Compound & Symmetry & System & Theory & Remark & Result & expt. \\
\hline
rhombohedral Mg2Ni3As & R-3m & - & PBEsol+DMFT & - & maximum dynamically screened moment of a d shell in the paramagnetic state 0.055 μB; largest instantaneous d-electron local moment 0.935 μB & - \\
monoclinic MnSn4Te2Se3 & Cm & - & DFT (PBEsol) & - & E_f -0.30 eV/atom & - \\
hexagonal Nb3Te4 & P6_3/m & In_Nb defect, 1-in-18 replacement & DFT-LDA & doubtful: it includes the strain energy of another functional's geometry & substitution energy E_sub 2.30 eV & - \\
monoclinic Ga4Al3As6Sb & Cm & As_Al× defect (site 1 of 3), supercell of 56 atoms & mBEEF & doubtful & net spin magnetisation per cell 0.188 μB; largest local spin magnetic moment μ_spin 0.021 μB & - \\
tetragonal U2Co2Al & P4/mbm & (100) surface, 7.0 Å thin film & DFT (PBEsol) & - & surface energy 2.37 J m⁻² & - \\
orthorhombic Ta2NbP & Cmcm & (010) surface, 9.6 Å thin film & mBEEF & - & work function 4.31 eV & - \\
CdSnSb2 & I-42d & (110) surface, 18.4 Å film & HISS+SOC & - & theoretical lowest direct bandgap 0.785 eV & - \\
cubic Ta3Al2C & P4_132 & - & r2SCAN meta-GGA & - & a-axis lattice constant 7.059 Å; crystal density 11.50 g/cc; mean nearest-neighbour (NN) spacing 2.342 Å; shortest nearest-neighbor distance 2.208 Å & - \\
orthorhombic In2AlAs3 & Imm2 & - & r2SCAN meta-GGA & - & E_f -0.47 eV/atom & - \\
rhombohedral Zr8C5N3 & R-3m & - & DFT (PBEsol) & - & D(E) averaged from about 0.4 eV below to about 0.4 eV above EF 0.235 states/eV per atom & - \\
cubic AuNi5Se8 & F-43m & - & TM & - & D(E) averaged from about 0.4 eV below to about 0.4 eV above EF 0.631 states/eV per atom & - \\
tetragonal MgLaPtGe2 & I-4m2 & V_La× defect, relative to the pure elements, supercell of 25 atoms & vdW-DF3-opt2 & doubtful: it includes the strain energy of another functional's geometry & defect formation energy 4.30 eV & - \\
Ta5Pd & P4/mmm & (110) surface, 4.6 Å film & r2SCAN meta-GGA & - & mean nearest-neighbour (NN) spacing 2.673 Å; film thickness (nucleus to nucleus) 2.305 Å; shortest nearest-neighbor distance 2.654 Å & - \\
La2NiAu2 & C2/m & (010) surface, 8.0 Å film & DFT (PBEsol) & - & D(E) averaged from about 0.2 eV below to about 0.2 eV above EF 0.707 states/eV per atom & - \\
orthorhombic Cs2LiSb & Cmcm & (010) surface, 17.5 Å thin film & HISS & - & theoretical lowest direct bandgap 0.834 eV & - \\
tetragonal TaMnRh6 & P4/mmm & Hf_Ta defect, 1-in-4 replacement & PET-OMat-S (machine-learned potential) & - & substitution energy E_sub -0.46 eV & - \\
tetragonal CdZn4O5 & I-4 & (100) surface, 7.3 Å thin film & HSE06 hybrid DFT & - & ionization potential (IP) 6.82 eV & - \\
cubic FeSeS & P2_13 & - & TASK & doubtful & hole effective mass mh* harmonically averaged over directions 2.896 m₀ & - \\
MnNiS4 & - & As substituting for S (next to 1 Mn and 2 Ni) in a sheet, 1 in 24 & HISS & - & net spin magnetisation per cell 17 μB; largest local spin magnetic moment μ_spin 3.569 μB & - \\
trigonal Y3NiGa3Si2 & P31m & V_Y× defect, relative to the pure elements, supercell of 27 atoms & SOGGA11 & doubtful: it includes the strain energy of another functional's geometry & defect formation energy 2.64 eV & - \\
trigonal Mo4S7Te & P3m1 & V_S× defect (site 6 of 7), supercell of 36 atoms & rev-vdW-DF2 & - & theoretical energy gap between occupied and unoccupied states 0.044 eV & - \\
cubic Zr6In2N & Fm-3m & O_N defect, 1-in-4 replacement & r2SCAN+D3(BJ)-ATM & - & D(E) averaged from about 0.4 eV below to about 0.4 eV above EF 0.894 states/eV per atom & - \\
orthorhombic V3Mo & Cmcm & (110) surface, 14.6 Å thin film & rev-vdW-DF2 & - & D(E) averaged from about 0.2 eV below to about 0.2 eV above EF 1.298 states/eV per atom & - \\
Si2C & I41/amd & (110) surface, 6.9 Å film & MACE-MPA-0 (machine-learned potential) & - & surface energy 2.03 J m⁻² & - \\
tetragonal YBiV2O8 & I-4m2 & (100) surface, 3.6 Å thin film & DFT (PBEsol) & - & ionization potential (IP) 7.05 eV & - \\
NdTlMo2O8 & P4/nnc & V substituting for Mo, 1 in 4 & DFT (PBEsol) & - & net spin magnetisation per cell 5 μB; largest local spin magnetic moment μ_spin 2.548 μB & - \\
tetragonal Mn3B2 & P4/mbm & (101) surface, 7.7 Å thin film & r2SCAN meta-GGA & doubtful: it includes the strain energy of another functional's geometry & surface energy 3.14 J m⁻² & - \\
GaAl3N4 & I-42m & As substituting for N, 1 in 20 & DD-RSH-CAM & - & theoretical largest Eg near the Fermi energy 3.981 eV; theoretical energy gap between occupied and unoccupied states 3.981 eV & GaAl3N4 (alloy, P63mc): band gap = 5.2 eV (film, doped, 295 K, photoluminescence) \\
tetragonal KNaLi2S2 & P4mm & V_Li× defect, supercell of 24 atoms & r2SCAN meta-GGA & - & average displacement of first-nearest-neighbor atoms away from the defect site 0.090 Å; largest host-atom relaxation distance 0.287 Å & - \\
vacancy-ordered double perovskite Rb2PdI6 & - & - & DFT (PBEsol) & - & theoretical band gap 0.00 eV & - \\
orthorhombic Tl2PdCl3Br & Amm2 & Cd_Tl defect, 1-in-8 replacement & HSE06 hybrid DFT & - & substitution energy E_sub 1.45 eV & - \\
tetragonal Ge3N4 & I4_1/amd & Mo_Ge defect (6-fold site), 1-in-12 replacement & r2SCAN-L & - & net spin magnetisation per cell 2 μB; largest local spin magnetic moment μ_spin 1.618 μB & - \\